First-principles data

With HSE, we obtain for trigonal magnesium arsenide a theoretical direct gap Eg^dir of 1.73 eV. In experiments on Mg3As2 (cubic, Ia-3), the band gap is 2.6 eV.

Calculations on V3NaSe6 (space group Cm) with r²SCAN (remark: the magnetic order is undecided) yield a maximum on-site magnetic moment of 1.51 μ_B, a volume magnetization μ0M of 0.20 T, a magnitude of the spin polarisation P at the Fermi energy of 77 % and a magnetic energy difference ΔE = E_other − EFM (lowest-energy other order) of 1 meV per magnetic atom.

With GGA-PBEsol, we obtain for CoLaC (space group P42/mmc) an atomic volume of 16.7 Å³/atom.

With r2SCAN+D4, we obtain for SeOBrCl (space group P-1) a magnetic moment per atom of 0.00 μB per atom.

With r2SCANh, we obtain for CrO2 (space group C2/m) (element: Li) an average Li binding energy at interstitial sites of 3.89 eV atom⁻¹, a V_avg for Li intercalation of 3.89 V, a volumetric strain ΔV/V0 due to filling with Li of 3.4 %, a theoretical energy gap Eg of the lithium-filled host of 0.00 eV and an average Li insertion potential of 3.89 V.

Calculations on CLLB (space group R-3m) with r2SCAN+rVV10 yield a formation energy from the elements of -2.10 eV atom⁻¹.

With HSE, we obtain for CsZnBrCl3 (space group P1) a theoretical direct gap Eg^dir of 3.48 eV.

With r²SCAN, we obtain for Fe2S3 (space group C2/m) a magnetic moment per atom of 0.00 μB per atom.

Calculations on barium titanium sulfide (space group Cm) with r²SCAN yield an atomic volume of 23.2 Å³/atom. Experimentally, BaTiS3 (P63/mmc) has a volume of 22.92 Å³/atom (diffraction).

With r²SCAN, we obtain for Fe3La4O12 (space group P-1) a formation energy from the elements of -2.72 eV atom⁻¹.

Calculations on Ti2Fe3Ge2 (space group R3m) with GGA-PBE yield a formation energy from the elements of -0.40 eV atom⁻¹.

Calculations on MnCs2Te2 (space group Ibam) with HSE yield a theoretical band gap of 3.16 eV.

Calculations on Chevrel phase Mo6MgS8 with GGA-PBE yield an atomic volume of 18.3 Å³/atom.

With r²SCAN, we obtain for RhFe7H (space group Pmm2) an atomic volume of 11.1 Å³/atom.

Calculations on C2SCl4 (space group C2) with r2SCAN+rVV10 yield a formation energy from the elements of -0.05 eV atom⁻¹.

With GGA-PBE, we obtain for EuB2C2 (space group I4/mcm) a shear modulus G of 105 GPa and an E-modulus of 253 GPa.

With r2SCAN+rVV10, we obtain for gadolinium oxyhydroxide (space group Pca21) a magnetic moment per atom of 0.00 μB per atom.

With GGA-PBE, we obtain for Sc12Ni3Zn4 (space group R3) a density ρ of 4.26 g/cm^3, a signed distance to the hull of all other phases (positive above) of 72 meV/atom, a cohesive energy of the solid of 3.85 eV atom⁻¹ and a N(EF) of 0.41 per eV per atom.

Calculations on AlGaCdS4 (space group I-4) with HSEsol yield an atomic volume of 22.4 Å³/atom.

Calculations on WVNaO6 (space group P312) with HSE yield a theoretical direct gap Eg^dir of 3.37 eV.

With the learned potential PET-MAD (on structures that it relaxed and DFT didn't), we obtain for TaBe2 (space group Fd-3m) (ion: Be, by: vacancy) a MLIP energy barrier for beryllium migration via the vacancy mechanism of 1.11 eV and a 3D percolation barrier for beryllium vacancy hopping, computed with a machine-learning force field (MLFF) of 1.11 eV.

With r2SCAN+rVV10, we obtain for PbAgI3 (space group P21/m) a shear modulus G of 7.1 GPa and an E-modulus of 18.3 GPa.

Calculations on NiW2C2 (space group I4/mmm) (nonmagnetic calculation) with r²SCAN yield a shear modulus G of 132 GPa and an E-modulus of 342 GPa.

With HSE, we obtain for Ca4SbPO (space group I4mm) a theoretical band gap of 1.84 eV.

With r2SCAN+U, we obtain for Cs4NiO2Br3 (space group P-1) a formation energy from the elements of -1.70 eV atom⁻¹.

Calculations on Li3CuO6 (space group C2/m) with GGA-PBE yield a maximum on-site magnetic moment of 0.33 μ_B, a volume magnetization μ0M of 0.00 T, a magnitude of the spin polarisation P at the Fermi energy of 0.0 % and a magnetic energy difference ΔE = E_other − EFM (lowest-energy other order) of -3 meV per magnetic atom.

Calculations on MoOsLiO6 (space group R3) with r²SCAN yield a magnetic moment per atom of 0.00 μB per atom.

With r2SCAN+U, we obtain for Ti3FeNaO8 (space group Cm) a theoretical band gap of 2.92 eV.

With r²SCAN, we obtain for Ta2PdSe5 (space group C2/m) a density ρ of 8.21 g/cm^3, a signed distance to the hull of all other phases (positive above) of 19 meV/atom, a cohesive energy of the solid of 4.89 eV atom⁻¹ and a N(EF) of 0.34 per eV per atom.

With GGA-PBE, we obtain for BaAuTl (space group P-62m) an atomic volume of 31.3 Å³/atom.

Calculations on KFe3O5 (space group R32) with PBE+U yield a theoretical direct gap Eg^dir of 1.92 eV.

Calculations on GdTaWB6 (space group P6mm) with GGA-PBE yield an atomic volume of 9.9 Å³/atom.